Computed values

DFT-PBEsol run on BeZn6S4Te3 (Cm), neutral Zn vacancy (site 2 of 6), 28-atom cell finished: calculated maximum gap around the Fermi energy = 0.783 eV, calculated energy gap between occupied and unoccupied states = 0.000 eV
r²SCAN+D4 run on As4 Ca1 Mg5(11-20) surface (#164), 6.4 Å film finished: surface formation energy = 1.00 J m-2
DFT-r2SCAN run on sodium aluminum fluoride (#14), neutral F vacancy (VF) (site 1 of 3), 40-atom cell, from the pure elements finished: formation energy = 7.09 eV
DFT-HSE06 run on Au1 Sc1 Sn1(10-10) surface (#186), 3.9 Å film finished: vacuum work function = 4.33 eV
r²SCAN+SOC run on Ag1 Pd1 Sc1 (#63), neutral Ag vacancy (VAg), 36-atom cell, from the pure elements (remark: doubtful: it includes the strain energy of another functional's geometry) finished: formation energy = 0.87 eV
DFT-PBEsol run on Nb1 Rh5(100) surface (#65), 5.7 Å film finished: surface formation energy = 2.99 J m-2
r²SCAN+D3(BJ) run on double perovskite La2ZnIrO6 finished: max. atomic spin moment m_s = 0.528 μ_B; vs expt.: ordered moment = 0.87 μB (monoclinic double perovskite, for Ir, 1.8 K, neutron powder diffraction)
optB88-vdW run on Rh5SiGe2 (Pmc21) (remark: doubtful: it includes the strain energy of another functional's geometry) finished: formation energy from the elements = -0.39 eV atom⁻¹
DFT-HSE06 run on O6 Sc1 Y3 (#36), Hf-on-Sc substitution (HfSc), 1 in 4 finished: calculated maximum gap around the Fermi energy = 4.662 eV, calculated energy gap between occupied and unoccupied states = 0.671 eV, net magnetic moment of the simulation cell (spin only) = 1 μ_B, max. atomic spin moment m_s = 0.163 μ_B
DFT-r2SCAN run on Cu3VSe3S (R3m) finished: formation energy from the elements = -0.62 eV atom⁻¹
DFT-PBEsol run on SrNi2Ge (R-3m), (11-20) surface, 8.2 Å film finished: vacuum work function = 3.56 eV
DFT-r2SCAN run on cadmium diarsenide(010) surface (#14), 8.0 Å film finished: ionization potential = 4.72 eV
DFT-r2SCAN run on Au5 Ti3 (#123) finished: mean density of states in a window of roughly ±0.2 eV centred on E_F = 0.594 states/eV per atom, degree of spin polarisation around E_F = 23.71 %, max. atomic spin moment m_s = 0.786 μ_B
DFT-PBEsol run on Ga2 Mg6 Sr1 (#123), neutral Sr vacancy (VSr), 36-atom cell, from the pure elements finished: formation energy = 3.18 eV
r²SCAN+SOC run on B1 La2 Pd6(0001) surface (#166), 5.1 Å film (remark: doubtful) finished: vacuum work function = 3.53 eV
DFT-HSE06 run on FeSi-type PdGa, Sn-on-Ga substitution (SnGa), 1 in 16 finished: mean density of states in a window of roughly ±0.4 eV centred on E_F = 0.203 states/eV per atom